Calculated properties

Q: What does HSE give for Ag2In2GeS6 (Cc)?
A: The calculated E_gap is 2.07 eV.
Measurements on it find a band gap of 1.96 eV (monoclinic).

Task: estimate the HSE result for SrSn3Se4 (Pm).
Answer: calculated E_gap 0.89 eV

Q: What does an optimally tuned hybrid with spin-orbit coupling give for monoclinic ZnAs2?
A: The calculated E_gap is 0.95 eV.
Experimentally, it has a band gap of 0.98 eV (300 K, exciton line in transmission plus binding energy).

Task: estimate the DD-RSH-CAM with spin-orbit coupling result for Cs2SiAs2 (Ibam).
Answer: calculated E_gap 2.22 eV

Q: What does G0W0 with spin-orbit coupling give for YWB4 (Pbam)?
A: The calculated E_gap is 0.39 eV.

Q: What does HSE give for Mg3ZnS4 (I-42m)?
A: The calculated E_gap is 4.20 eV.

Task: estimate the G0W0 with spin-orbit coupling result for orthorhombic SiSe2.
Answer: calculated E_gap 3.49 eV
Experimentally, SiSe2 (phase not stated) has a band gap of 2.4 eV.

Q: What does DD-RSH-CAM with spin-orbit coupling give for Sr2Al2SiO7 (Cmm2)?
A: The calculated E_gap is 8.05 eV.
Experiment gives Sr2Al2SiO7 (tetragonal, P-421m) an optical gap of 5.72 eV (powder, host absorption edge, undoped, diffuse reflectance).

Task: estimate the r²SCAN result for NiRh2Ga3 (P4/mmm).
Answer: calculated E_gap 0.00 eV

Q: What does r²SCAN give for SrAg2GeS4 (I-42m)?
A: The calculated E_gap is 0.77 eV.
Measurements on it find a band gap of 1.73 eV (tetragonal Ag2BaGeS4 type, powder, diffuse reflectance).

Q: What does HSE give for Au3SnAs7 (P21/m)?
A: The calculated E_gap is 0.00 eV.

Q: What does HSE give for Ga2Si2O7 (P21/c)?
A: The calculated E_gap is 5.85 eV.

Q: What does B3LYP give for cubic BaZrO3?
A: The calculated E_gap is 5.03 eV.
Experimentally, it has an optical gap of 4.76 eV (assuming an indirect gap, at an unstated temperature, from a Tauc plot of transmission, on a single crystal).

Q: What does r2SCAN+rVV10 give for TbMoO4Cl (C2/m) (remark: 4f levels left out)?
A: The calculated E_gap is 2.96 eV.

Task: estimate the HSEsol result for NaZn2InTe4 (I-4).
Answer: calculated E_gap 1.51 eV

Q: What does r2SCAN+rVV10 give for Ca4PdO6 (R-3c)?
A: The calculated E_gap is 2.25 eV.